Calculated properties

1. In4Ga4Sb3As5 [P3m1]: MACE-MPA-0 (machine-learned potential) formation enthalpy -0.21 eV atom⁻¹
2. Co3Pd [Imm2], -3.6% biaxial strain in the (010) plane: PBEsol net spin moment 1.35 μB per atom
3. Ga2SeS, atomically thin sheet, +0.5% biaxial strain in its plane: r2SCAN (remark: doubtful) conduction band minimum below the vacuum level 3.63 eV
4. ErNi4Ag [F-43m], -1.5% biaxial strain in the (001) plane: PBEsol (remark: doubtful) electronic density of states near the Fermi level (within about 0.2 eV) 2.005 states/eV per atom, spin polarization near the Fermi level -54.55 %, strain energy Es -37.22 meV atom⁻¹
5. Mg2TiHfO6 [R3]: SevenNet-l3i5+D3(BJ) (machine-learned potential) (remark: without LO-TO splitting) highest optical phonon frequency at Γ 680 cm⁻¹
6. GeSiN2O [Cm], -2% uniaxial strain along [100]: PBE+D3 electron band mass 0.46 m_0
7. HfSiO4 (hafnium orthosilicate) [P-6m2], -1.5% biaxial strain in the (0001) plane: PET-OMAD-S (machine-learned potential) strain energy Es 4.250 meV atom⁻¹, mean biaxial stress (tension positive) -1.958 GPa
8. TbNi4B [P6/mmm]: PBE cell parameter a 4.970 Å, unit cell dimension c 6.948 Å [observed: a = 4.994 Å (298 K)]
9. Co2NiCu [I4/mmm]: r2SCAN+rVV10 electronic density of states near the Fermi level (within about 0.2 eV) 0.923 states/eV per atom, Fermi velocity averaged over the Fermi surface 3.290 10⁵ m/s, spin polarization near the Fermi level -69.74 %, largest local magnetic moment (spin contribution) 1.898 Bohr magnetons
10. Mo2S3Se [P3m1], +1% uniaxial strain along [11-20], other dimensions held: HSE06@PBE theoretical minimum direct band gap 1.882 eV
11. MoS2 (molybdenum(IV) sulfide), atomically thin sheet, on the lattice of MoSe2: LDA (remark: without LO-TO splitting) highest optical phonon frequency at Γ 457 cm⁻¹
12. TiSi6C7 [R3m], -0.75% uniaxial strain along [0001]: GFN1-xTB (tight binding) harmonic average of the effective mass of holes over crystal directions 1.290 m_0, strain energy Es 0.677 meV atom⁻¹, uniaxial stress (+ tensile, − compressive) -2.561 GPa
13. MgCd2S3 [P63mc], -1% biaxial strain in the (10-10) plane: HSE06@PBE theoretical bandgap 2.57 eV
14. hexagonal GST147, +1% biaxial strain in the (0001) plane: HSE06@PBE (remark: doubtful: the step to a band edge, which was taken from another method's bands, may not hold here) theoretical bandgap 0.26 eV [observed: GeSb4Te7 (amorphous): optical gap 0.5 eV (film, optical transmission)]
15. YAsGa4Al2N8 [I-4m2]: PBE V/N 12.8 Å^3/atom
16. Ti3Cr3S [Cm]: LDA shortest center-to-vertex distance in the Ti coordination polyhedron 2.366 Å, distance from Ti to its farthest first-shell neighbor 3.072 Å
17. Ga3Al2As2Sb3 [Imm2], +5.4% shear strain between [001] and [010]: PET-MAD-S 1.6+D3(BJ) (machine-learned potential) strain energy Es 10.56 meV atom⁻¹, tangential stress 2.413 GPa
18. Y6ScInN8 [C2/m]: LDA harmonic average of the effective mass of holes over crystal directions 0.527 m_0
19. 1T-manganese(IV) oxide [P-3m1]: LDA theoretical bandgap 0.82 eV [observed: MnO2 (β): band gap 0.26 eV (thermal gap from intrinsic conduction, intrinsic conductivity vs temperature)]
20. Mo4S3Se5 [P3m1], P3m1 order with 10% unlike pairs: PET-MAD-S 1.6+D3(BJ) (machine-learned potential) formation enthalpy -0.86 eV atom⁻¹
21. Na2O (disodium oxide) [Pn-3m]: PBEsol harmonic average of the effective mass of holes over crystal directions 0.809 m_0
22. jadeite (NaAlSi2O6) [C2/c], +0.75% biaxial strain in the (001) plane: PBE V/N 10.6 Å^3/atom [observed: unstrained NaAlSi2O6 (C2/c): volume 10.03 Å³/atom (175 K, diffraction)]
23. La3CeO4 [Amm2], at 15 GPa: HSE06 theoretical bandgap 0.00 eV
24. SiC (carborundum) [P-6m2]: r2SCAN V/N 9.0 Å^3/atom [observed: SiC (R3m): volume 10.33 Å³/atom (diffraction)]